Calculated properties

r2SCAN meta-GGA run on tetragonal Zn₈Ge₃SiO₁₆ (P-4m2) finished: V/N = 10 Å³/atom
r2SCAN+rVV10 run on monoclinic BeZnSi₂N₄ (Pc) finished: V/N = 9 Å³/atom
r2SCAN meta-GGA run on CoFeV6N8 (P3m1) finished: V/N = 8 Å³/atom
r2SCAN+rVV10 run on monoclinic LiP₃ (P2₁/m) finished: V/N = 20 Å³/atom
GGA-PBEsol run on orthorhombic IrCoMg (Cmcm) finished: V/N = 14 Å³/atom
r2SCAN meta-GGA run on trigonal Zr₁₂Hf₉N₂₂ (P-3m1) finished: V/N = 12 Å³/atom
r2SCAN+U run on GeWO4 (Cmmm) finished: V/N = 10 Å³/atom
r2SCAN meta-GGA run on alpha-GeTe finished: V/N = 28 Å³/atom; vs experimental value: GeTe (Fm-3m): volume = 27.16 Å³/atom (diffraction)
DFT-LDA run on tetragonal NiMg₂Y₂ (I4/mmm) finished: V/N = 22 Å³/atom
r2SCAN+rVV10 run on monoclinic RhAg₂GdC₁₆N₁₂ (Pm) finished: V/N = 15 Å³/atom
r2SCAN meta-GGA run on beta-TaLi₃O₄ finished: V/N = 9 Å³/atom; vs experimental value: volume = 9.43 Å³/atom (293 K, diffraction)
r2SCAN meta-GGA run on cubic Sn₂GaNi₂₀B₆ (Fm-3m) finished: V/N = 10 Å³/atom